Simulation summary

compound  symmetry  case  functional  remark  result  measured
Rb4CuAu3O8  Cm  -  r²SCAN  doubtful: two programs disagree under PBEsol  calculated smallest direct gap 0.998 eV  -
C4H8N2O2Se  P-1  -  HSE06+D3  -  calculated VBM–CBM gap 3.40 eV  -
Zn2GeAs3  Cm  -  MACE-MPA-0 (machine-learned potential)  -  frequency of the lowest Γ-point optical mode (negative values denote imaginary frequencies) 56.80 1/cm  -
Nb6MoRu  Cmmm  -  MS-PBEl  -  DOS near EF (about ±0.4 eV) 0.736 states/eV per atom  -
WMoRu5Ir  C2  -  GGA-PBEsol  -  formation energy per atom -0.15 eV/atom  -
Zr2NiGeSi  C2/m  -1.2% biaxial strain in the (001) plane  GGA-PBEsol  -  DOS near EF (about ±0.2 eV) 0.568 states/eV per atom; strain energy 4.034 meV per atom; average in-plane stress (σxx + σyy)/2 (tensile > 0) -3.591 GPa  -
ZrTiO4  P-421m  -1% uniaxial strain along [001]  GGA-PBEsol  without LO-TO splitting  highest phonon wavenumber at q = 0 (without LO–TO splitting) 784 1/cm  unstrained ZrTiO4 (alloy, Pbcn): highest zone-centre phonon = 799 cm⁻¹ (Raman spectroscopy)
Sr2FeCrSe6  Fm-3m  at 8 GPa  GGA-PBEsol  -  calculated VBM–CBM gap 0.00 eV  -
C16Co2F24Se8  P-1  -  r²SCAN0  -  maximum local spin moment 1.831 μB  -
TaNbS4  P-3m1  +1% biaxial strain in the (0001) plane  r²SCAN+D3(BJ)  -  lattice parameter a 3.359 Å; cell parameter along the c axis 23.99 Å; mass per unit volume 5.698 g/cc; avg. NN distance rNN 2.477 Å; shortest Ta–neighbor distance in the first coordination shell 2.476 Å; largest Ta–ligand distance in the first coordination shell 2.477 Å  -
r-TiAl2  -  at 5 GPa  r²SCAN  -  volume per atom 15.1 Å^3/atom  TiAl2 (Cmmm) at ambient pressure: volume = 16.09 Å³/atom (diffraction)
Mo15Co  Pm-3m  -  SevenNet-0 (machine-learned potential)  without LO-TO splitting  highest phonon wavenumber at q = 0 (without LO–TO splitting) 199 1/cm  -